ScAs<sub>2</sub>I<sub>9</sub> (space group P1), Ge<sub>As</sub> center by the study of a defect in DD-RSH-CAM (with r2SCAN+rVV10's lattice and size correction) => donor level below the CBM (DD-RSH-CAM) 2.35 eV, defect acceptor level above the VBM (DD-RSH-CAM) 0.97 eV, distance of the deepest charge transition level from the closer band edge, calculated with DD-RSH-CAM 0.97 eV
HfZr<sub>2</sub>Ge(130) surface (space group P4<sub>2</sub>/n) by DFT (r2SCAN) => work function φ 3.60 eV
Hf<sub>2</sub>Zr<sub>6</sub>C<sub>7</sub> (space group Fm-3m) by DFT (r2SCAN) => formation enthalpy -0.98 eV per atom
Li3Cd28VSe32 (space group R3m) by r2SCAN+rVV10 => shear modulus of elasticity 13 GPa, Young modulus 36 GPa
CaPa2CO4 (space group R-3m), (10-11) surface by DFT (r2SCAN) (remark: may be polar) => surface energy 1.66 J m-2
Ti9VB2Sb6 (space group P312) by DFT-PBEsol => bulk modulus K 136 GPa
triiron aluminide (space group P4/mmm) by DFT (r2SCAN) => bulk modulus K 151 GPa; vs lab value: Fe3Al (Fm-3m): bulk modulus 147 GPa (sound velocities)
AlCrO<sub>3</sub> (space group P6<sub>3</sub>/mmc) by hybrid DFT (HSE06) => mean atomic volume 9.4 Å³/atom
NdBN3H3 (space group P63/m), (10-11) surface by DFT (r2SCAN) (remark: perhaps lowered by a distortion) => surface energy 0.75 J m-2
CaSi<sub>4</sub>O<sub>9</sub> (space group C2/m) by DFT (r2SCAN) => ρ<sub>calc</sub> 2.70 g/cm³, E<sub>hull</sub> (compound itself excluded from the hull) 66 meV/atom, atomization energy per atom 6.36 eV per atom
Ta<sub>2</sub>BS<sub>2</sub> (space group R-3m) by DFT-PBEsol => ρ<sub>calc</sub> 9.04 g/cm³, E<sub>hull</sub> (compound itself excluded from the hull) 89 meV/atom, DOS(E<sub>F</sub>) 0.30 per eV per atom
Ag<sub>8</sub>MgAl<sub>7</sub>O<sub>16</sub>(01-12) surface (space group R-3m), slab: large by the study of adsorption in BEEF-vdW (on RPBE's structures) => standard deviation of the oxygen adsorption energy over the BEEF-vdW ensemble 0.15 eV, Bayesian error estimate for the OOH adsorption energy (BEEF-vdW) 0.34 eV, standard deviation of E<sub>ads</sub>(O) − E<sub>ads</sub>(OOH) over the BEEF-vdW ensemble 0.26 eV
Ti<sub>6</sub>CO<sub>2</sub> (space group P-31m) by DFT (r2SCAN) => ρ<sub>calc</sub> 4.94 g/cm³, E<sub>hull</sub> (compound itself excluded from the hull) 53 meV/atom, atomization energy per atom 6.14 eV per atom, DOS(E<sub>F</sub>) 0.78 per eV per atom
Y<sub>4</sub>NiV<sub>3</sub>O<sub>16</sub> (space group C222), element: O by r2SCAN+U => O vacancy formation energy E<sub>vac</sub> at the surface -0.55 eV
PbCdBr4 (space group P2/c), (110) surface by r2SCAN+rVV10 => surface energy 0.22 J m-2
PbVO4 (space group C2/c) by r2SCAN+U => calculated energy band gap 2.29 eV
ZnGaIO<sub>6</sub> (space group P4<sub>2</sub>nm) by hybrid DFT (HSE06) => calculated energy band gap 2.58 eV
MgAl<sub>2</sub>Te<sub>4</sub> (space group I-42m) by r2SCAN+rVV10 => ρ<sub>calc</sub> 4.37 g/cm³, E<sub>hull</sub> (compound itself excluded from the hull) 17 meV/atom, atomization energy per atom 3.43 eV per atom
Ac<sub>3</sub>SbAsN (space group P2<sub>1</sub>/c) by r2SCAN+rVV10 => calculated energy band gap 0.58 eV
SrPa<sub>2</sub>O<sub>6</sub> (space group I4/mmm) by DFT (r2SCAN) => net spin moment 0.00 μB/atom
Ti<sub>5</sub>TaPd<sub>8</sub> (space group P4/mmm) by DFT (r2SCAN) => net spin moment 0.00 μB/atom
Tl2Sr4O7 (space group Cmcm) by DFT (r2SCAN) => formation enthalpy -2.13 eV per atom
HgCdSi<sub>2</sub>As<sub>4</sub> (space group P222<sub>1</sub>) by DD-RSH-CAM with spin-orbit coupling => calculated energy band gap 0.92 eV
Hf<sub>2</sub>TaW<sub>3</sub>(20-21) surface (space group P-3m1) by DFT (r2SCAN) => work function φ 3.58 eV
HfTiW<sub>4</sub> (space group F-43m) by DFT (r2SCAN) => mean atomic volume 17.7 Å³/atom
Pt<sub>6</sub>AlSn<sub>5</sub>(11-20) surface (space group P-62m), slab: large by the study of adsorption in BEEF-vdW (on RPBE's structures) => Bayesian error estimate for the CO adsorption energy (BEEF-vdW) 0.14 eV
ZrSn<sub>2</sub>O<sub>4</sub> (space group P2<sub>1</sub>/c), ion: O, by: vacancy, directions: 1 by r2SCAN+rVV10 (on a learned potential's structures, which DFT didn't relax again where its forces were small, with any size correction from that potential's own relaxations) => activation energy for oxygen migration by the vacancy mechanism along the most favourable path 0.33 eV
CuBe<sub>2</sub>GaTe<sub>4</sub>(010) surface (space group Pmn2<sub>1</sub>) by r2SCAN+rVV10 => surface energy 0.47 J m-2
BaInI3 (space group Pnma) by DFT (r2SCAN) => formation enthalpy -1.43 eV per atom
PbMgTeO<sub>6</sub> (space group P4<sub>2</sub>nm) by DFT (r2SCAN) => shear modulus of elasticity 78 GPa, Young modulus 200 GPa
Ba<sub>5</sub>Bi<sub>3</sub>O (space group I4/mcm) by r2SCAN+rVV10 => net spin moment 0.00 μB/atom
LiGeBO<sub>4</sub> (space group I-4) by hybrid DFT (HSE06) => calculated energy band gap 6.79 eV